KAsP2O7 in P-1, no spin
functional: r2SCAN
ρ_calc: 2.76 g cm⁻³
energy of cohesion: 4.88 eV atom⁻¹

Ba6IrAu in R3
functional: r2SCAN
average volume per atom: 53 Å³ per atom

CaBe2P2 in P-3m1
functional: r2SCAN
enthalpy of formation: -0.9 eV atom⁻¹

ZrTi2N4(100) in Fd-3m
functional: r2SCAN
ionization energy: 5.1 eV

U2Ni2In in P4/mbm
functional: r2SCAN, from the Fermi surface
directionally averaged Drude plasma energy: 1.67 eV

La2Rh3PdGe4 in P-4m2
functional: anisotropic Eliashberg theory in r2SCAN
Tc within anisotropic Migdal-Eliashberg theory at the r2SCAN level: 7.1 K

Sc3Ni2Os4 in Cmcm
functional: r2SCAN, Reuss's bound at 300 K
Reuss bulk modulus K_R at 300 K (r2SCAN): 202.7 GPa

Pd2HfSe2S4 in P-3m1
functional: r2SCAN+rVV10
bulk modulus B_0: 39 GPa

Ca8Mg2NiPt in Imm2, wavelength: 633, thickness: 10
functional: r2SCAN
lowest plasma energy ħω_p over all polarisations: 2.36 eV
intermediate-to-maximum principal plasma frequency ratio: 0.97
R at 633 nm: 72 %
plasmonic FOM (−Re ε/Im ε) at 633 nm: 1.23
CIE L*: 87
red–green coordinate a*: -2

Hg2WO4(24-1) in C2/c
functional: r2SCAN+U
surface energy per unit area: 0.3 J m⁻²

Sc4C3 in I-43d
functional: HSE06
theoretical minimum direct band gap: 1.01 eV

Ca2HfBe2As4 in R-3m, temperature: 300
functional: Boltzmann equation in PET-MAD, on a structure that the potential relaxed and DFT didn't
directionally averaged lattice contribution to the thermal conductivity at 300 K (MLFF + BTE): 6.86 W/m-K
κ_ph at 300 K along the most thermally conductive direction, from the BTE using a machine learning potential (MLP): 8.76 W/m-K
lowest principal lattice thermal conductivity (LTC) at 300 K from a phonon BTE calculation with a machine learning potential (MLP): 3.05 W/m-K
lattice thermal conductivity anisotropy ratio κ_max/κ_min at 300 K (BTE, machine-learned potential): 2.87
directionally averaged lattice thermal conductivity κ_L of the isotopically pure crystal at 300 K from the phonon BTE with an ML potential: 6.92 W/m-K
MLIP-predicted mean relative line width of the phonon modes at 300 K from the Peierls-Boltzmann equation: 0.95 %

La6AgIn3Se14 in P3, temperature: 300
functional: r2SCAN
largest eigenvalue of κ_lat (r2SCAN, phonon BTE, T = 300 K): 0.61 W/m-K
isotope-pure κ_ph at T = 300 K, averaged over directions (BTE, r2SCAN): 0.55 W/m-K
τ_4ph⁻¹/τ_tot⁻¹ for heat-carrying modes (r2SCAN-BTE, T = 300 K): 14.0 %
r2SCAN BTE mean free path Λ_50 at 50% thermal conductivity accumulation at 300 K: 21.3 nm
a-axis lattice thermal conductivity at 300 K (r2SCAN, phonon BTE): 0.51 W/m-K
κ_ph(300 K) parallel to b from the Peierls–Boltzmann equation at the r²SCAN level: 0.51 W/m-K

Co3Ni in Pm-3m
functional: r2SCAN
net magnetization: 1.6 μB/atom

Ti5GeN4 in P63/mmc, (10-18) surface
functional: r2SCAN
surface energy per unit area: 2.1 J m⁻²

Y3Au3Bi4 in I-43d
functional: HSE06
theoretical VBM–CBM gap: 0.8 eV

Lu4V3IrB16 in Pm
functional: HSE06
ρ_calc: 8.62 g cm⁻³
energy relative to competing phases: -9 meV/atom

In2Si2O7 in C2/m, temperature: 300
functional: r2SCAN
largest eigenvalue of κ_lat (r2SCAN, phonon BTE, T = 300 K): 10.94 W/m-K
isotope-pure κ_ph at T = 300 K, averaged over directions (BTE, r2SCAN): 9.39 W/m-K
τ_4ph⁻¹/τ_tot⁻¹ for heat-carrying modes (r2SCAN-BTE, T = 300 K): 10.9 %
r2SCAN BTE mean free path Λ_50 at 50% thermal conductivity accumulation at 300 K: 57.0 nm
a-axis lattice thermal conductivity at 300 K (r2SCAN, phonon BTE): 9.11 W/m-K
κ_ph(300 K) parallel to b from the Peierls–Boltzmann equation at the r²SCAN level: 8.12 W/m-K

MnTi3Cl8 in P-3m1, temperature: 300
functional: r2SCAN+U+rVV10
Γ_4ph/Γ_total of heat-carrying phonons at 300 K (r2SCAN+U, BTE): 11.0 %
mean free path at which the normalized cumulative κ_ph reaches 0.5 at 300 K in r²SCAN+U BTE calculations: 23.1 nm

Ca2Ni15Sb2 in R-3m
functional: r2SCAN
net magnetization: 0.4 μB/atom

Be2(NH3)B2N2F4 in R3
functional: r2SCAN+rVV10
average volume per atom: 10 Å³ per atom

InGa2N3 in Cc
functional: r2SCANh
ε_∞: 5.75
lowest optical phonon frequency at Γ: 112 cm^-1
highest optical phonon frequency for q → 0 including the nonanalytic term: 725 cm^-1
experiment: InGa2N3 (alloy, P63mc): electronic permittivity 5.48 (film, NIR-UV spectroscopic ellipsometry)

Mo2TcSi in P42/mmc, (210) surface
functional: r2SCAN
surface energy per unit area: 2.6 J m⁻²

PbGe2Te4 in R-3m
functional: rev-vdW-DF2
ρ_calc: 6.98 g cm⁻³
energy relative to competing phases: 75 meV/atom
density of states at the Fermi level: 0.68 per eV per atom

LiMg5Sn5VN12 in Pc, (011) surface
functional: r2SCAN
remark: may be polar
surface energy per unit area: 1.7 J m⁻²

CsBr2Cl5(100) in P-1
functional: r2SCAN+rVV10
surface energy per unit area: 0.2 J m⁻²

Hf2Si3 in I-4m2
functional: r2SCAN+rVV10
theoretical VBM–CBM gap: 0.0 eV

NaMgCdAlTe4 in I-4
functional: HSE06
average volume per atom: 34 Å³ per atom

Zn3In2F8 in C2/m
functional: HSE06
theoretical minimum direct band gap: 3.74 eV

Ta3O in R-3c
functional: r2SCAN
average volume per atom: 15 Å³ per atom

PaGeTe in I4/mmm
functional: r2SCAN+rVV10
remark: the magnetic order is undecided
largest atomic magnetic moment: 0.24 μ_B
μ_0M_s: 0.05 T
unsigned degree of spin polarisation at E_F: 37 %
magnetic energy difference ΔE = E_other − E_FM (lowest-energy other order): -1 meV per magnetic atom

Ag2ZnGeS4 in I-42m
functional: HSE06
theoretical VBM–CBM gap: 1.7 eV
experiment: band gap 2.5 eV (tetragonal)